TaNbN2 in Cm, monoclinic | GGA-PBEsol | D_calc: 11.77 g/cm^3 | average nearest-neighbor distance: 2.200 Å | unit-cell parameter a: 10.62 Å | lattice parameter b: 2.887 Å | lattice parameter c: 5.775 Å | interaxial angle β in the conventional cell: 105.8 degrees
MnFeNi6 in Pmm2 | GGA-PBEsol | D_calc: 8.990 g/cm^3 | average nearest-neighbor distance: 2.454 Å | unit-cell parameter a: 4.015 Å | lattice parameter b: 4.952 Å | lattice parameter c: 4.301 Å | average nearest-neighbor distance at the 12-coordinate Fe site: 2.471 Å
Sr2Zr2Se3Te3 in Amm2 | GGA-PBEsol | D_calc: 5.468 g/cm^3 | average nearest-neighbor distance: 2.851 Å | unit-cell parameter a: 6.391 Å | lattice parameter b: 7.032 Å | lattice parameter c: 13.21 Å | average nearest-neighbor distance at the 12-coordinate Sr site: 3.721 Å
ZnS in P42/mnm | GGA-PBEsol | D_calc: 3.991 g/cm^3 | average nearest-neighbor distance: 2.296 Å | unit-cell parameter a: 6.523 Å | lattice parameter c: 3.812 Å | average nearest-neighbor distance at the 4-coordinate S site: 2.327 Å [measured: ZnS (wurtzite, P63mc): density 4.09 g/cm³ (natural mineral)]
Y2Al3N5 in Immm, orthorhombic | GGA-PBEsol | D_calc: 4.953 g/cm^3 | average nearest-neighbor distance: 2.125 Å | unit-cell parameter a: 3.090 Å | lattice parameter b: 4.588 Å | lattice parameter c: 15.55 Å | average nearest-neighbor distance at the 6-coordinate Al site: 2.188 Å
HfSiCSn in Pmm2, orthorhombic | GGA-PBEsol | D_calc: 7.827 g/cm^3 | average nearest-neighbor distance: 2.163 Å | unit-cell parameter a: 3.025 Å | lattice parameter b: 3.199 Å | lattice parameter c: 7.395 Å | average nearest-neighbor distance at the 2-coordinate Hf site: 2.783 Å
Hf3NbO8 in Pm-3m, cubic, +3% biaxial strain parallel to (001) | r²SCAN | D_calc: 9.466 g/cm^3 | average nearest-neighbor distance: 2.208 Å | shortest Hf–neighbor distance in the first coordination shell: 2.207 Å | longest Hf bond length in the first coordination shell: 2.212 Å | ε_⊥ (normal to the (001) plane): -1.199 %
Ba2TiSnO6 in P4/mmm, tetragonal | GGA-PBEsol | D_calc: 6.659 g/cm^3 | average nearest-neighbor distance: 2.166 Å | unit-cell parameter a: 4.068 Å | lattice parameter c: 8.098 Å | mean distance between the Ba site and its first-shell neighbors: 2.864 Å
HgTlAsCl in P3m1, trigonal, at 2 gigapascals | rev-vdW-DF2 | D_calc: 7.294 g/cm^3 | average nearest-neighbor distance: 2.764 Å | average nearest-neighbor distance at the 3-coordinate Hg site: 2.764 Å
MgZn2O3 in P63mc | GGA-PBEsol | D_calc: 4.738 g/cm^3 | average nearest-neighbor distance: 1.973 Å | unit-cell parameter a: 3.256 Å | lattice parameter c: 15.50 Å
LiMg14Ga in Amm2, orthorhombic | GGA-PBEsol | D_calc: 1.999 g/cm^3 | average nearest-neighbor distance: 3.056 Å | unit-cell parameter a: 10.04 Å | lattice parameter b: 6.323 Å | lattice parameter c: 10.91 Å | average nearest-neighbor distance at the 12-coordinate Ga site: 3.090 Å
AuPdSi2 in Cmcm | GGA-PBE | D_calc: 9.096 g/cm^3 | average nearest-neighbor distance: 2.532 Å | unit-cell parameter a: 3.703 Å | lattice parameter b: 19.76 Å | lattice parameter c: 3.588 Å | average nearest-neighbor distance at the 10-coordinate Au site: 2.936 Å
Suzuki phase Li6MgF8, +1% biaxial strain parallel to (110) | GGA-PBEsol | D_calc: 2.622 g/cm^3 | average nearest-neighbor distance: 1.999 Å | shortest F–neighbor distance in the first coordination shell: 1.944 Å | longest F bond length in the first coordination shell: 2.068 Å | ε_⊥ (normal to the (110) plane): -0.474 %
TaZrSe4 in P-3m1 | PBE+D3(BJ) | D_calc: 7.155 g/cm^3 | average nearest-neighbor distance: 2.644 Å | unit-cell parameter a: 3.535 Å | average nearest-neighbor distance at the 6-coordinate Zr site: 2.669 Å
SnMoTe4 in P-6m2 | rev-vdW-DF2 | D_calc: 7.171 g/cm^3 | average nearest-neighbor distance: 2.917 Å | unit-cell parameter a: 3.609 Å | lattice parameter c: 14.88 Å | average nearest-neighbor distance at the 3-coordinate Te site: 2.917 Å
rock-salt VN in Fm-3m, cubic | GGA-PBEsol | D_calc: 6.370 g/cm^3 | average nearest-neighbor distance: 2.038 Å | unit-cell parameter a: 4.076 Å | average nearest-neighbor distance at the 6-coordinate V site: 2.038 Å [measured: density 6.13 g/cm³ (298 K), a = 4.134 Å (NaCl type)]
Pb2SSe in P3m1, trigonal | GGA-PBEsol | D_calc: 6.566 g/cm^3 | average nearest-neighbor distance: 2.914 Å | unit-cell parameter a: 5.045 Å | lattice parameter c: 6.027 Å | average nearest-neighbor distance at the 4-coordinate Pb site: 2.924 Å
CsLiI2 in P-3m1 | GGA-PBE | D_calc: 3.969 g/cm^3 | average nearest-neighbor distance: 3.325 Å | unit-cell parameter a: 4.700 Å | lattice parameter c: 8.609 Å | average nearest-neighbor distance at the 6-coordinate Li site: 3.162 Å
GaSc3O6 in R-3 | GGA-PBE | D_calc: 4.175 g/cm^3 | average nearest-neighbor distance: 2.049 Å | unit-cell parameter a: 5.296 Å | lattice parameter c: 14.77 Å | average nearest-neighbor distance at the 6-coordinate Sc site: 2.144 Å
Nb4Se3Te5 in P3m1, trigonal | rev-vdW-DF2 | D_calc: 6.879 g/cm^3 | average nearest-neighbor distance: 2.706 Å | unit-cell parameter a: 3.581 Å | lattice parameter c: 27.10 Å | average nearest-neighbor distance at the 6-coordinate Nb site: 2.733 Å
2H-WSe2 in P63/mmc, hexagonal | rVV10 | D_calc: 8.790 g/cm^3 | average nearest-neighbor distance: 2.580 Å | unit-cell parameter a: 3.360 Å | lattice parameter c: 13.21 Å | average nearest-neighbor distance at the 3-coordinate Se site: 2.580 Å [measured: density 9 g/cm³ (hexagonal), a = 3.282, c = 12.96 Å (2H hexagonal, quoted from earlier work)]
SrZnSbF in P4/nmm | GGA-PBEsol | D_calc: 5.789 g/cm^3 | average nearest-neighbor distance: 2.601 Å | unit-cell parameter a: 4.264 Å | lattice parameter c: 9.268 Å | average nearest-neighbor distance at the 4-coordinate Sb site: 2.709 Å
Al2Mn in Fm-3m, cubic | GGA-PBEsol | D_calc: 3.608 g/cm^3 | average nearest-neighbor distance: 2.534 Å | unit-cell parameter a: 5.853 Å | average nearest-neighbor distance at the 8-coordinate Mn site: 2.534 Å
NiNb2O6 in P42/mnm, tetragonal | GGA-PBEsol | D_calc: 5.665 g/cm^3 | average nearest-neighbor distance: 1.981 Å | unit-cell parameter a: 4.719 Å | lattice parameter c: 8.964 Å | average nearest-neighbor distance at the 6-coordinate Ni site: 2.044 Å
WTeO6 in Fm-3m | GGA-PBEsol | D_calc: 6.238 g/cm^3 | average nearest-neighbor distance: 1.889 Å | unit-cell parameter a: 7.570 Å | average nearest-neighbor distance at the 5-coordinate Te site: 1.897 Å
HfZrN2 in Fdd2, orthorhombic | GGA-PBEsol | D_calc: 10.66 g/cm^3 | average nearest-neighbor distance: 2.255 Å | unit-cell parameter a: 10.83 Å | lattice parameter b: 10.89 Å | lattice parameter c: 6.289 Å
NiIn2S4 in Fd-3m, cubic | GGA-PBEsol (remark: not the ground state) | D_calc: 4.959 g/cm^3 | average nearest-neighbor distance: 2.329 Å | unit-cell parameter a: 10.37 Å | average nearest-neighbor distance at the 4-coordinate Ni site: 2.217 Å [measured: density 4.71 g/cm³ (spinel, 298 K), a = 10.464 Å (spinel)]
Ti2W2Co5Ni in P4/mmm | GGA-PBE | D_calc: 10.53 g/cm^3 | average nearest-neighbor distance: 2.542 Å | unit-cell parameter a: 3.016 Å | lattice parameter c: 14.16 Å | average nearest-neighbor distance at the 9-coordinate W site: 2.575 Å
BaO in P4/nmm, tetragonal | r2SCAN+rVV10 | D_calc: 6.446 g/cm^3 | average nearest-neighbor distance: 2.581 Å | unit-cell parameter a: 4.645 Å | lattice parameter c: 3.661 Å | average nearest-neighbor distance at the 4-coordinate Ba site: 2.581 Å [measured: BaO (rock salt, Fm-3m): density 5.992 g/cm³ (298 K, X-ray density)]
Pb6OTe5 in C2/m, monoclinic | GGA-PBE | D_calc: 7.920 g/cm^3 | average nearest-neighbor distance: 2.953 Å | unit-cell parameter a: 23.45 Å | lattice parameter b: 4.559 Å | lattice parameter c: 7.842 Å | interaxial angle β in the conventional cell: 108.4 degrees
PtMoSe4 in P3m1 | rev-vdW-DF2 | D_calc: 7.832 g/cm^3 | average nearest-neighbor distance: 2.544 Å | unit-cell parameter a: 3.550 Å | lattice parameter c: 11.79 Å | average nearest-neighbor distance at the 6-coordinate Pt site: 2.499 Å
hcp Mn in P63/mmc | GGA-PBE | D_calc: 8.530 g/cm^3 | average nearest-neighbor distance: 2.465 Å | unit-cell parameter a: 2.481 Å | lattice parameter c: 4.013 Å | average nearest-neighbor distance at the 12-coordinate Mn site: 2.473 Å [measured: Mn (α, I-43m): density 7.43 g/cm³ (298 K)]